Compound; Symmetry; System; Theory; Remark; Result; experiment
ferroelectric orthorhombic HfO2; -; +1.12% shear strain between [010] and [001]; optB88-vdW; -; calculated band gap 4.4 eV; HfO2 (phase not stated): band gap 5.6 eV (approximate, gate dielectric)
MnGeN2; P63/mmc; -; HSE06 hybrid DFT; -; volume 11 Å³/atom; -
ordered CdSe0.2Te0.8; I-4m2, #119; -; vdW-DF2; doubtful: the gap is so narrow that the bands may be crossed or inverted; calculated smallest direct gap 0.094 eV; CdSe0.2Te0.8 (alloy, F-43m): band gap 1.43 eV (photoluminescence)
Au3Zr5; P4/mmm, #123; -; DFT (PBEsol); -; "elastic constant C33 158.2 GPa; elastic constant C44 64.68 GPa; Poisson's ratio (Hill average) 0.365; longitudinal speed of sound in a polycrystal 4.190 km/s; transverse speed of sound in a polycrystal 1.932 km/s; elastic Debye temperature 238.1 K"; -